Calculations on PtPdAl2 intermetallic (Fm-3m) with TM yield a computed bandgap energy of 0.00 eV.
With DFT-HSE06, we obtain for IrIn6 intermetallic (P4/mmm) (-1% (001) biaxial strain) a computed bandgap energy of 0.00 eV.
With DSH, we obtain for VAg3S3Se (R3m) a computed bandgap energy of 2.74 eV.
With DFT-HSE06, we obtain for Ca2ZnGa intermetallic (Fm-3m) (at the lattice parameters of Ca2AuGa) a computed bandgap energy of 0.00 eV.
With evGW0@r2SCAN, we obtain for NaGeSb (P6_3mc) a computed bandgap energy of 0.62 eV.
Calculations on the barium platinum arsenide BaPt2As (I-42d) (-3% uniaxial strain parallel to [110]) with DFT-r2SCAN yield a computed bandgap energy of 0.00 eV.
Calculations on ordered Cd0.25Hg0.75S0.25Se0.25Te0.5 (Cm) with DFT-HSE06 yield a computed bandgap energy of 0.26 eV.
With r2SCAN+D3(BJ)-ATM, we obtain for the magnesium aluminum bismuth oxide Mg2AlBiO6 (R3) a computed bandgap energy of 2.30 eV.
With HISS+SOC, we obtain for ordered Hg0.2Cd0.8S0.4Se0.6 (R3m) a computed bandgap energy of 1.40 eV.
With PBEsol+DMFT, we obtain for Sc4TiVPd6 intermetallic (C2/m) a computed bandgap energy of 0.00 eV.
With r2SCAN+rVV10, we obtain for NiZn2Si (I4/mmm) a computed bandgap energy of 0.00 eV.
With DFT (LDA), we obtain for Cs2GeF4Br2 (I4/mmm) a computed bandgap energy of 3.37 eV.
Calculations on AlSCl (P3m1) with HSE06+D3 yield a computed bandgap energy of 4.97 eV.
Calculations on scheelite-type VScO4 (I4_1/a) with DFT-HSE06 yield a computed bandgap energy of 3.94 eV. In the lab, VScO4 (I41/amd) shows an optical gap of 3.49 eV (77 K, lowest band of the luminescence excitation spectrum).
Calculations on ordered Cs0.5Rb0.5ZnP (P-3m1) with RS-DDH yield a computed bandgap energy of 1.24 eV.
Calculations on ordered In0.25Ga0.25Al0.5P0.5Sb0.5 (P2) with DFT-HSE06 yield a computed bandgap energy of 0.95 eV.